Calculations on TaNbMo2 (space group Fm-3m, cubic) (same cell size and shape as TaWMo2) with GGA-PBEsol yield a Debye temperature from elastic wave velocities of 384.4 K.

With GGA-PBEsol, we obtain for rock-salt NaF (space group Fm-3m) (remark: without LO-TO splitting) a highest Γ-point phonon frequency of 244 1/cm. Experimentally, it has a highest zone-centre phonon of 250.5 cm⁻¹.

With r2SCAN meta-GGA, we obtain for rorisite (CaFCl) (space group P4/nmm, tetragonal) ((001)-plane biaxial strain: -1.5%) a theoretical bandgap of 6.25 eV.

With DFT-LDA, we obtain for KMgSb (space group P4/nmm, tetragonal) a cell volume per atom of 29.6 Å³ per atom. In experiments on KMgSb (P4/nmm), the volume is 31.65 Å³/atom (diffraction).

Calculations on γ-VH2 (space group Fm-3m, cubic) ((001)-plane biaxial strain: -0.5%) with GGA-PBEsol yield a D_calc of 4.901 g/cm^3, a mean nearest-neighbour distance of 1.800 Å, a d_min(H–first shell) of 1.800 Å, a maximum first-shell bond length around hydrogen of 1.800 Å and a lattice strain perpendicular to the (001) planes of 0.411 %. Experimentally, unstrained VH2 (Fm-3m) has a density of 4.55 g/cm³.

Calculations on rock-salt LaAs with GGA-PBEsol yield a Poisson's ratio (Hill) of 0.254, a longitudinal sound velocity v_l (polycrystalline) of 4.519 km s⁻¹, a polycrystalline transverse sound velocity of 2.594 km s⁻¹ and a Debye temperature from elastic wave velocities of 280.8 K.

Calculations on delafossite CuInO2 (under 1.5 GPa) with GGA-PBE yield a cell volume per atom of 14.1 Å³ per atom. Experiment gives CuInO2 (R-3m) at ambient pressure a volume of 13.60 Å³/atom (diffraction).

With WC, we obtain for fcc Zr a DOS within ~0.2 eV of E_F of 1.426 states/eV per atom, an average Fermi velocity of 5.094 10⁵ m/s, a direction-averaged ω_p of 6.872 eV and a directionally averaged resistivity–mean free path product of 5.700 10⁻¹⁶ Ω m².

Calculations on TaMoN2 (space group Pmm2) with r2SCAN meta-GGA yield a theoretical bandgap of 0.00 eV.

Calculations on rock-salt NbC (space group Fm-3m, cubic) ((001)-plane biaxial strain: +1%) with MACE-MPA-0 (machine-learned potential) yield a cell volume per atom of 11.6 Å³ per atom. Experiment gives unstrained NbC (Fm-3m) a volume of 11.16 Å³/atom (diffraction).

With HSE06@PBE, we obtain for alpha-quartz SiO2 (space group P3121, trigonal) a theoretical bandgap of 7.67 eV. When it is measured, the band gap is 9.0 eV (quartz, approximate).

With PET-OMat-S (machine-learned potential), we obtain for W5Ti3 (space group R32, rhombohedral) a cell volume per atom of 16.4 Å³ per atom.

With GGA-PBE, we obtain for Pb2SSe (space group P3m1, trigonal) a cell volume per atom of 29.6 Å³ per atom.

Calculations on PtCuAl3 (space group P3m1) with r2SCAN meta-GGA yield an ab-plane ρ × λ of 15.47 10⁻¹⁶ Ω m², a ρλ along the c-axis of 20.42 10⁻¹⁶ Ω m², a Poisson's ratio (Hill) of 0.256, a longitudinal sound velocity v_l (polycrystalline) of 5.779 km s⁻¹, a polycrystalline transverse sound velocity of 3.311 km s⁻¹ and a Debye temperature from elastic wave velocities of 440.1 K.

Calculations on TaNbC (space group P3m1) (1 + 1 superlattice) with r2SCAN meta-GGA yield a polycrystalline transverse sound velocity of 3.424 km s⁻¹ and a Debye temperature from elastic wave velocities of 471.4 K.

Calculations on Ti2Ag (space group I4/mmm, tetragonal) ((001)-plane biaxial strain: +1.5%) with r2SCAN meta-GGA yield a cell volume per atom of 17.2 Å³ per atom.